Calculated properties

r²SCAN predicts that rock-salt NaF (Fm-3m) (+1% biaxial strain in the (001) plane) has an elastic strain energy of 0.777 meV atom⁻¹ and a mean in-plane stress (negative in compression) of 1.282 GPa.

r²SCAN gives Ge$_{2}$STe (#123) a lattice parameter along the a axis of 4.045 Å, a lattice constant c of 5.721 Å, a crystallographic density D$_{x}$ of 5.411 g/cm³ and a mean nearest-neighbor separation of 2.860 Å.

r²SCAN predicts that Li$_{3}$TaO$_{4}$ (#31) (remark: doubtful: it includes the strain energy of another functional's geometry) has an enthalpy of formation of -2.71 eV/atom.

HSE06@PBE predicts that RbAu2Br3 (Cmcm) has a calculated band gap E$_{g}$ of 2.31 eV.

r²SCAN gives Fe$_{6}$PdNi (#123) (-1.5% equibiaxial strain in (001)) a magnetic moment per atom of 2.26 μB/atom.

r²SCAN predicts that CoNi$_{3}$Ge$_{2}$Si$_{2}$ (#6) has an average DOS within approximately ±0.2 eV of the Fermi level of 0.285 states/eV per atom.

PET-OMat-S (machine-learned potential) predicts that Cu3Au-type Pt$_{3}$Sn has a bulk modulus K of 195 GPa.

PBEsol predicts that α-Hf has a min. optical phonon freq. at Γ (imag. as negative) of 78.43 1/cm.

PBE+U gives Sr2NiTl2O6 (I4/mmm) a lattice parameter along the a axis of 3.816 Å and a lattice constant c of 23.00 Å.

PW91 gives Mn$_{3}$SnN (#166) a calculated band gap E$_{g}$ of 0.00 eV.

PBE predicts that AgAu$_{2}$ (#63) (+0.5% equibiaxial strain in (001)) has an average DOS within approximately ±0.2 eV of the Fermi level of 0.291 states/eV per atom, an elastic strain energy of 0.331 meV atom⁻¹ and a mean in-plane stress (negative in compression) of 0.440 GPa.

PBE predicts that Ag2AlGaSe4 (I-4) has a cell volume per atom of 25.5 A^3/atom.

LDA gives MnFe$_{3}$ (#123) a magnetic moment per atom of 1.75 μB/atom.

SCAN predicts that an ultrathin sheet of Mn$_{2}$AsPS$_{6}$ (both in-plane lattice constants changed by +1.5%) has a magnetic moment per atom of 0.80 μB/atom.

GFN1-xTB (tight binding) gives InGaAlP$_{3}$ (#8) (+0.5% strain applied along the [010] axis) an elastic strain energy of 0.151 meV atom⁻¹ and a uniaxial stress σ (positive in tension) of 0.447 GPa.

PBEsol predicts that Cu$_{2}$WO$_{4}$ (#227) (remark: doubtful) has an average ε$_{∞}$ of 10.23.

RPBE predicts that ZrOSe (#129) has a cell volume per atom of 15.4 A^3/atom.

RPBE predicts that fcc In has a calculated band gap E$_{g}$ of 0.00 eV. Experiment gives In (I4/mmm) a band gap of 0 eV (a metal, no gap).

vdW-DF-cx predicts that AgTlSe$_{2}$ (#160) (remark: doubtful: it includes the strain energy of another functional's geometry) has a ΔE (vs. P3m1 phase) of -12.16 meV atom⁻¹.

PET-OMat-S (machine-learned potential) predicts that Co5Pd3 (C2/m) has a cell volume per atom of 12.7 A^3/atom.

MACE-MPA-0 (machine-learned potential) gives FeCoNi (#44) (+3% equibiaxial strain in (001)) a cell volume per atom of 11.7 A^3/atom.

r2SCAN+rVV10 predicts that Ba2TiPbO6 (Amm2) (-3% uniaxial strain along [100]) has a calculated smallest valence-to-conduction band gap at the same k-point of 2.106 eV.

PBEsol gives CdCoO$_{2}$ (#26) (moments aligned ferromagnetically) (remark: doubtful) an average DOS within approximately ±0.4 eV of the Fermi level of 0.569 states/eV per atom.

PBEsol gives InCu$_{7}$O$_{4}$ (#12) a cell volume per atom of 13.9 A^3/atom.

PET-OMat-S (machine-learned potential) gives hexagonal close-packed Ir (remark: without LO-TO splitting) a maximum zone-center phonon frequency (no LO-TO splitting) of 194 1/cm.

PET-OMAD-S+D3(BJ) (machine-learned potential) gives defect chalcopyrite ZnGa$_{2}$S$_{4}$ (+2% equibiaxial strain in (001)) a cell volume per atom of 19.9 A^3/atom.

PBE+D3(BJ) gives NbMo3S8 (Pmm2) (+1.2% biaxial strain in the (010) plane) an average DOS within approximately ±0.4 eV of the Fermi level of 0.236 states/eV per atom, an elastic strain energy of 3.808 meV atom⁻¹ and a mean in-plane stress (negative in compression) of 3.088 GPa.

LAK gives Sn2CGe (P3m1) an average DOS within approximately ±0.2 eV of the Fermi level of 0.083 states/eV per atom.

LDA+U gives HfSiO$_{4}$ (#115) (under 20 GPa) a calculated smallest valence-to-conduction band gap at the same k-point of 2.490 eV.

optB88-vdW predicts that 8H-SiC (#186) has a hole effective mass (harmonic mean over directions) of 0.642 m_0. In experiments on SiC (4H, P63mc), the hole mass is 1 m_e (density-of-states).

PET-OMAD-S (machine-learned potential) predicts that GaAl$_{2}$BN$_{4}$ (#156) has a single-crystal elastic constant C44 of 99.07 GPa.

PET-OMat-S (machine-learned potential) predicts that V$_{3}$MoO$_{6}$ (#146) (remark: doubtful: it relaxed to a cell whose proportions differ from the given one's by over 8%) has a cell volume per atom of 11.2 A^3/atom.